Simulation summary

We ran PBE+D3(BJ) on As substituting for S (next to 3 Hf) in HfZrS2Se2 (space group P3m1) (1 in 8) and found that its substitution energy is 2.63 eV.
When Sc₃Al₂N₅ (scandium aluminum nitride) (space group Immm) is calculated with GGA-PBEsol, the electron effective mass m* is 0.30 mₑ.
We ran GGA-PBEsol on a (001)-oriented surface of FeMoSi₂ (iron molybdenum silicide) (space group P2₁) (9.4 Å thin film) and found that its density of states within about 0.2 eV of the Fermi energy is 0.932 states/eV per atom, its spin polarization near E_F is -11.85 % and its largest on-site spin moment is 1.380 Bohr magnetons.
We ran GGA-PBEsol on Mn₃Sn intermetallic (space group P6₃/mmc) and found that its total magnetic moment per atom is 1.31 μB per atom.
When TaNb₃P₄ (tantalum niobium phosphide) (space group Cm) is calculated with SevenNet-l3i5 (machine-learned potential), the ΔE_f is -0.99 eV per atom.
We ran GGA-PBEsol on a Ti-on-Nb substitution (TiNb) (site 2 of 2) in LaYNb₂O₈ (lanthanum yttrium niobium oxide) (space group C2) (on 1 of 4 sublattice sites) and found that its substitution energy is 1.78 eV.
When a Ge-on-Si substitution (GeSi) in NaAlSi (sodium aluminum silicide) (space group P4/nmm) (on 1 of 8 sublattice sites) is calculated with optB86b-vdW (remark: doubtful: it includes the strain energy of another functional's geometry), the substitution energy is -0.32 eV.
We ran GGA-PBEsol on TiN (titanium nitride) (space group I4/mmm) ((001) biaxial strain, ε_∥ = -1%) and found that its lattice parameter a is 2.945 angstrom and its lattice parameter c is 4.226 angstrom.
We ran optB88-vdW on a (110)-oriented surface of CsCl-type TiZn (8.8 Å thin film) and found that its work function Φ is 4.66 eV.
When a neutral H interstitial (Hᵢ) in cubic ZrO₂ (supercell size: 24 atoms, chemical potential limit: Zr-rich) is calculated with GGA-PBE, the energy of formation is 2.85 eV.
We ran HSE06@PBE on a (110)-oriented surface of B1 BaSe (11.6 Å thin film) and found that its EA is 1.98 eV. When BaSe (cubic, Fm-3m) is measured, the electron affinity is 0.95 eV (298 K).
When Na₂MoO₄ (sodium molybdenum oxide) (space group Fd3̄m) is calculated with GGA-PBEsol, the atomic volume is 13.4 Å^3/atom. Experimentally, Na2MoO4 (Fd-3m) has a volume of 13.50 Å³/atom (298 K, diffraction).
When a Si-on-Sb substitution (SiSb) (site 3 of 4) in a sheet of Sb₆SSe₄Te₄ (dopant: Si, 5.56%) is calculated with GGA-PBEsol, the total magnetic moment per cell is 0.989 Bohr magnetons and the largest on-site spin moment is 0.138 Bohr magnetons.
When the (110) surface of YHg (space group Pm-3m) (15.6 Å film) is calculated with r²SCAN, the mean nearest-neighbor separation is 3.182 angstrom, the film thickness measured between the outermost atomic centers is 13.07 angstrom and the smallest interatomic separation is 3.173 angstrom.
We ran GGA-PBE on a (101̄0)-oriented surface of alpha-Co (10.8 Å thin film) and found that its computed VBM–CBM gap is 0.00 eV. As measured, bulk Co (P63/mmc) has a band gap of 0 eV (a metal, no gap).
We ran PET-OMat-S (machine-learned potential) on MgNi₂AgGe₂ (magnesium nickel silver germanide) (space group Pmn2₁) and found that its ΔE_f is -0.22 eV per atom.
We ran GGA-PBE on a neutral Sn vacancy (site 1 of 2) in Ag3Cu3Sn2 (space group Pmm2) (under -0.75% of biaxial strain in the (100) plane (on the ordered crystal's own axes), 32-atom cell) and found that its density of states within about 0.4 eV of the Fermi energy is 0.275 states/eV per atom.
We ran optB88-vdW on a 2D slab of 2H-WS₂ (2-layer stack) and found that its EA is 4.11 eV. When WS2 (R3m) is measured, the electron affinity is 3.62 eV (film, 1 layer, inverse photoemission with UPS).
When a (112̄0)-oriented surface of Cd₂Be₂S₃Te (space group P3m1) (3.9 Å thin film) is calculated with GGA-PBEsol, the computed smallest valence-to-conduction band gap at the same k-point is 2.866 eV.
When the (110) surface of AlSb (space group F-43m) (19.8 Å film) is calculated with HSE06@PBE, the computed VBM–CBM gap is 1.26 eV. Experimentally, bulk AlSb (zincblende, F-43m) has a band gap of 1.58 eV (300 K).
When SbAs3 (space group R-3m) is calculated with WC (remark: doubtful), the density of states within about 0.4 eV of the Fermi energy is 0.180 states/eV per atom.
We ran r²SCAN on WMo3 (space group C2/m) and found that its computed VBM–CBM gap is 0.00 eV.
We ran GGA-PBEsol on a (001)-oriented surface of TaW₂ intermetallic (space group Fmmm) (6.8 Å thin film) and found that its mean nearest-neighbor separation is 2.741 angstrom, its film thickness measured between the outermost atomic centers is 4.464 angstrom and its smallest interatomic separation is 2.741 angstrom.
We ran B3LYP on Zr₂GeSiO₈ (space group I4̄) and found that its computed VBM–CBM gap is 6.24 eV.
We ran HSE06@PBE on a (010)-oriented surface of MgZnO₂ (magnesium zinc oxide) (space group Pmc2₁) (11.4 Å thin film) and found that its computed VBM–CBM gap is 3.75 eV. Measurements on Mg0.5Zn0.5O (alloy) find a band gap of 4.5 eV (film, metastable solid solution).
We ran SevenNet-0 (machine-learned potential) on Pb4Te3Se (space group Pmmm) and found that its ΔE_f is -0.47 eV per atom.
We ran GGA-PBE on a neutral S self-interstitial (Sᵢ) in Cd₆ZnS₇ (cadmium zinc sulfide) (space group P1) (relative to the pure elements, supercell of 28 atoms) (remark: doubtful: it includes the strain energy of another functional's geometry) and found that its energy of formation is 2.00 eV.
When a (110)-oriented surface of rock-salt BaS (17.8 Å thin film) is calculated with WC, the EA is 2.21 eV. Experiment gives BaS (cubic, Fm-3m) an electron affinity of 0.84 eV (800 K).
When the (001) surface of Mg2AgSn2 (space group I41/amd) (5.2 Å film) is calculated with GGA-PBEsol, the mean nearest-neighbor separation is 2.803 angstrom, the film thickness measured between the outermost atomic centers is 3.161 angstrom and the smallest interatomic separation is 2.785 angstrom.
When a (110)-oriented surface of BeFeNi₂ intermetallic (space group P4/mmm) (7.2 Å thin film) is calculated with GGA-PBEsol, the work function Φ is 4.86 eV.
We ran SevenNet-l3i5 (machine-learned potential) on neutral Se on the Te site (SeTe) (next to 3 W) in NbWSe₂Te₂ (space group P3m1) (relative to the pure elements, supercell of 24 atoms) (remark: doubtful: it includes the strain energy of another functional's geometry) and found that its energy of formation is -0.62 eV.
We ran RPBE on a neutral Ta self-interstitial (Taᵢ) in TaSTe (space group I4̄m2) (relative to the pure elements, supercell of 24 atoms) (remark: doubtful: it includes the strain energy of another functional's geometry) and found that its energy of formation is -0.44 eV.